Computed values

Formula & Symmetry & Case & Functional & Remark & Result & measured \\
\hline
orthorhombic ordered Li$_{0.5}$Na$_{0.5}$AlSe$_2$ & Pmm2, no. 25 & - & RPA@r2SCAN & - & energy relative to the I-42m order -1.509 meV/atom & - \\
trigonal ordered In$_{0.5}$Ga$_{0.5}$N & P$\bar{3}$m1, no. 164 & with the lattice vectors of InAlN$_2$ & DFT (r2SCAN) & - & hole mass (harmonic mean over directions) 0.616 m_e & - \\
NbP2 & C2/m & -2% biaxial strain in the (010) plane & DFT (PBEsol) & - & energy relative to the unstrained cell 16.81 meV/atom; mean in-plane stress, positive in tension -8.778 GPa & - \\
triclinic C6H14AgN4O12 & No. 2 & - & r2SCAN+D3(BJ) & - & density 2.189 g/cm³; mean distance to the nearest neighbour 1.119 Å; lattice constant a 5.221 Å; lattice constant b 6.753 Å; lattice constant c 10.32 Å; mean distance from the Ag site to its 4 nearest neighbours 2.168 Å & - \\
cubic magnesium ruthenium hydride (Mg$_2$RuH$_6$) & Fm$\bar{3}$m, no. 225 & - & PBEsol+DMFT & - & largest lasting moment of a d shell in the paramagnet 0.054 μB; largest instantaneous moment of a d shell 1.199 μB & - \\
monoclinic La$_6$GeTe$_3$S$_2$ & C2/m, no. 12 & - & DFT (r2SCAN) & - & volume 31 Å³ per atom & - \\
In4BP4Sb & Imm2 & - & DFT (PBEsol) & - & calculated band gap 0.0 eV & - \\
Y3ZnGa2 & I4/mmm & I4/mmm order with 67% unlike pairs & DFT (r2SCAN) & - & volume 23 Å³ per atom & - \\
CsNaMgCdBi2 & Pmm2 & - & SCAN+rVV10 & - & calculated band gap 0.0 eV & - \\
U2OsC2 & I4/mmm & +2.4% biaxial strain in the (001) plane & DFT (PBEsol) & - & density of states within about 0.2 eV of the Fermi level 1.598 states/eV per atom; largest spin moment on one atom 0.101 μB; energy relative to the unstrained cell 19.87 meV/atom; mean in-plane stress, positive in tension 8.984 GPa & - \\
tetragonal intermetallic Ti$_4$CoCu$_8$Al$_3$ & P4/mmm, no. 123 & - & DFT (PBEsol) & - & bulk modulus 144 GPa & - \\
orthorhombic intermetallic Ru$_3$Ir$_2$PdNi$_6$ & Pmm2, no. 25 & with the lattice vectors of Fe$_3$Ir$_2$PdNi$_6$ & GAM & - & density of states within about 0.4 eV of the Fermi level 1.569 states/eV per atom & - \\
tetragonal intermetallic NiCo$_6$Ag & P4/mmm, no. 123 & - & r2SCAN+rVV10 & - & net moment 1.5 μB per atom & - \\
rhombohedral double perovskite NiLa$_2$MnO$_6$ & - & - & PBEsol+SOC & - & net moment 0.5 μB per atom & NiLa2MnO6 (P21/c): saturation moment per atom = 0.439 μB (polycrystal, 5 K, magnetization up to 5 T) \\
MnPt9Au2 & P4/mmm & - & DFT (PBEsol) & - & energy of formation -0.1 eV per atom & - \\
hexagonal intermetallic Zr$_3$Pd$_2$PtIn$_3$ & P$\bar{6}$2m, no. 189 & - & DFT (PBEsol) & without LO-TO splitting & top optical phonon 201 cm⁻¹ & - \\
orthorhombic yttrium palladium platinum nitride (Y$_4$PdPtN$_4$) & Cmmm, no. 65 & - & DFT (r2SCAN) & - & density 7.863 g/cm³; mean distance to the nearest neighbour 2.182 Å; lattice constant a 4.859 Å; lattice constant b 12.76 Å; lattice constant c 4.859 Å; mean distance from the Y site to its 5 nearest neighbours 2.406 Å & - \\
rhombohedral intermetallic TiNb$_2$Ru$_4$Al & R$\bar{3}$m, no. 166 & - & PET-OMat-S (machine-learned potential) & - & energy of formation -0.5 eV per atom & - \\
Al2TeSe4 & C2/m & - & rVV10 & - & hole mass (harmonic mean over directions) 0.652 m_e; shear modulus (Hill average) 13.42 GPa; Young's modulus (Hill average) 33.47 GPa; Poisson's ratio (Hill average) 0.247 & - \\
cubic intermetallic Ag$_7$In & Fm$\bar{3}$m, no. 225 & - & SevenNet-0 (machine-learned potential) & - & energy of formation 0.0 eV per atom & - \\
tetragonal Al$_3$N$_2$As & I$\bar{4}$m2, no. 119 & - & PET-OMAD-S (machine-learned potential) & without LO-TO splitting & top optical phonon 599 cm⁻¹ & - \\
tetragonal ordered CdGe$_{0.5}$Si$_{0.5}$P$_2$ & I$\bar{4}$, no. 82 & with the lattice vectors of Pb$_2$GeSiP$_4$ & DFT (r2SCAN) & - & mean distance to the nearest neighbour 2.455 Å; mean distance from the Cd site to its 4 nearest neighbours 2.870 Å & - \\
tetragonal cesium sodium osmium oxide (CsNaOsO$_4$) & I$\bar{4}$, no. 82 & - & DFT-LDA & - & calculated smallest direct gap 0.944 eV & - \\
tetra-auricupride (AuCu) & - & -3% biaxial strain parallel to (100) & DFT (PBEsol) & - & volume 14 Å³ per atom & unstrained AuCu (P4/mmm): volume = 14.39 Å³/atom (diffraction) \\
tetragonal ordered Mg$_{0.4}$Hg$_{0.6}$Se & I$\bar{4}$m2, no. 119 & - & revM06 & - & onset of strong absorption (10 per μm) 3.151 eV; reflectance at 589 nm 18.16 %; refractive index at 589 nm 2.485; extinction coefficient at 589 nm 0.000; refractive index at 193 nm 2.190; extinction coefficient at 193 nm 1.173 & - \\
orthorhombic lithium copper silver chloride (LiCuAg$_2$Cl$_4$) & Pmm2, no. 25 & - & DFT (PBEsol) & - & volume 22 Å³ per atom & - \\
rhombohedral bismuth ferrite & - & - & PBEsol+SOC & - & largest spin moment on one atom 3.645 μB; largest orbital moment on one atom, in size 0.026 μB & ordered moment = 3.75 μB (R3c, for Fe) \\
monoclinic AsOF & Cc, no. 9 & (100) biaxial strain, ε$_∥$ = +3%, ε$_⊥$ = 0 & DFT (r2SCAN) & - & hole mass (harmonic mean over directions) 1.713 m_e & - \\
monoclinic Mg$_2$Zn$_4$Se$_5$Te & Cm, no. 8 & -1% biaxial strain parallel to (100) & GW (G0W0 from r2SCAN) & - & calculated smallest direct gap 2.443 eV & - \\
rhombohedral intermetallic Hf$_2$MnNi$_3$ & R$\bar{3}$m, no. 166 & AFM ↑↑↓↓ & SCAN+rVV10 & - & density of states within about 0.4 eV of the Fermi level 0.752 states/eV per atom; largest spin moment on one atom 3.036 μB & - \\
tetragonal intermetallic Ta$_8$Ru$_3$Cu$_5$ & P4mm, no. 99 & - & DFT (r2SCAN) & - & density 14.06 g/cm³; mean distance to the nearest neighbour 2.636 Å; lattice constant a 4.521 Å; lattice constant c 11.96 Å; mean distance from the Ta site to its 14 nearest neighbours 2.925 Å & - \\
tetragonal ordered LiMg$_{0.5}$Cd$_{0.5}$As & P$\bar{4}$m2, no. 115 & - & PBEsol+D3(BJ) & - & mean electron mass 0.11 electron masses & - \\